DFT-LDA gives Ti3SiC2 (P63/mmc) a bulk modulus of 207 GPa. Experimentally, Ti3SiC2 (P63/mmc) has a bulk modulus of 187 GPa (polycrystal).

hybrid DFT (HSE06) predicts that Pb2Nb2O3(SeO3)4 (C2/c) has a formation energy of -1.48 eV per atom.

RPBE gives cubic Laves phase LuAl2 (Fd-3m) a formation energy of -0.47 eV per atom.

MS2 predicts that type-a KCuF3 has a calculated band gap of 1.61 eV.

revTPSS gives K2AgIn3Se6 (C2/c) a volume of 30.8 Å³ per atom. In the lab, it shows a volume of 29.69 Å³/atom (293 K, diffraction).

vdW-DF-cx predicts that Ba2YInTe5 (Cmc21) has a calculated band gap of 0.60 eV. Measurements on Ba2YInTe5 (Cmc21) find a band gap of 1.36 eV (powder, diffuse reflectance).

optB86b-vdW gives spinel ZnCr2S4 (Fd-3m) a bulk modulus of 92 GPa. As measured, it has a bulk modulus of 96 GPa (300 K, synchrotron powder XRD in a diamond anvil cell with helium).

BLYP gives chalcopyrite CuInTe2 a bulk modulus of 34 GPa. As measured, CuInTe2 (I-42d) has a bulk modulus of 45.4 GPa.